tetragonal LaMgAsO [P4/nmm, no. 129] / r2SCAN / calculated energy band gap: 1.75 eV
hexagonal SrErAl$_3$SiO$_3$N$_4$ [P6$_3$mc, no. 186] / GW (G0W0 from r2SCAN) (remark: 4f levels left out) / calculated energy band gap: 4.34 eV
orthorhombic HgAlSbTe [Pmn2$_1$, no. 31] / HSE06 / calculated energy band gap: 1.14 eV
triclinic Rb$_2$I$_4$O$_{11}$ [P1, no. 1] / HSE06 / calculated energy band gap: 4.39 eV
ZnGeN2 [Pmc21] / HSE06 / calculated energy band gap: 2.69 eV; vs expt.: ZnGeN2 (Pna21): band gap 3.42 eV (powder)
orthorhombic InSn$_2$Bi [Pmmn, no. 59] / r2SCAN+rVV10 / calculated energy band gap: 0.00 eV
SiS2F12 [R-3] / HSE06 / calculated energy band gap: 7.25 eV
hexagonal radium oxide (RaO) [P6$_3$/mmc, no. 194] / HSE06 / calculated energy band gap: 3.30 eV